Calculated properties

We ran DFT (PBEsol) on iridium monosilicide (P213) (+0.5% axial strain in the [001] direction) (remark: without LO-TO splitting) and found that its highest optical phonon frequency at Γ is 358 cm⁻¹. We ran EAM (force field) on Co2Au3 (R-3m) (remark: without LO-TO splitting) and found that its highest optical phonon frequency at Γ is 215 cm⁻¹. When CIn2N (R-3m) is calculated with MACE-MPA-0 (machine-learned potential) (remark: without LO-TO splitting), the highest optical phonon frequency at Γ is 441 cm⁻¹. When hexagonal tungsten disulfide is calculated with rev-vdW-DF2 (remark: without LO-TO splitting), the highest optical phonon frequency at Γ is 437 cm⁻¹. As measured, it has a highest zone-centre phonon of 438 cm⁻¹ (at 300 K, by infrared reflectance, on a pressed pellet). We ran DFT (PBEsol) on isoferroplatinum (FePt3) (remark: not the ground state; without LO-TO splitting) and found that its highest optical phonon frequency at Γ is 195 cm⁻¹. When wurtzite CuI (P63mc) is calculated with DFT (PBE) (remark: without LO-TO splitting), the highest optical phonon frequency at Γ is 136 cm⁻¹. Experiment gives CuI (F-43m) a highest zone-centre phonon of 133 cm⁻¹ (single crystal, 80 K, Raman). We ran PET-OMat-S+D3(BJ) (machine-learned potential) on a 2D sheet of tin disulfide (+1.5% in-plane biaxial strain) (remark: without LO-TO splitting) and found that its highest optical phonon frequency at Γ is 346 cm⁻¹. When LaFeSe3 (Pm-3m) is calculated with SevenNet-l3i5 (machine-learned potential) (remark: without LO-TO splitting), the highest optical phonon frequency at Γ is 175 cm⁻¹. We ran optB88-vdW on SiSn (P63mc) (remark: without LO-TO splitting) and found that its highest optical phonon frequency at Γ is 342 cm⁻¹. When Al3As5Ga3Sb (P3m1) ((0001)-plane biaxial strain: +1%) is calculated with DFT (r2SCAN) (remark: without LO-TO splitting), the highest optical phonon frequency at Γ is 377 cm⁻¹. We ran PET-OMat-S (machine-learned potential) on Al3AsNP (P3m1) (remark: without LO-TO splitting) and found that its highest optical phonon frequency at Γ is 657 cm⁻¹. When Ga4S3Se (P3m1) ((0001)-plane biaxial strain: +1%) is calculated with PET-OMat-S+D3(BJ) (machine-learned potential) (remark: without LO-TO splitting), the highest optical phonon frequency at Γ is 339 cm⁻¹. We ran r2SCAN+rVV10 on titanium disulfide (P-3m1) (remark: without LO-TO splitting) and found that its highest optical phonon frequency at Γ is 380 cm⁻¹. We ran EAM (force field) on Bh CoPt (P-6m2) (remark: without LO-TO splitting) and found that its highest optical phonon frequency at Γ is 269 cm⁻¹. We ran DFT (PBEsol) on a 2D sheet of GeS2Se2Sn (+2.4% in-plane biaxial strain) (remark: without LO-TO splitting) and found that its highest optical phonon frequency at Γ is 331 cm⁻¹. When C4ThZn4 (I4/m) is calculated with PET-OMat-S (machine-learned potential) (remark: without LO-TO splitting), the highest optical phonon frequency at Γ is 531 cm⁻¹.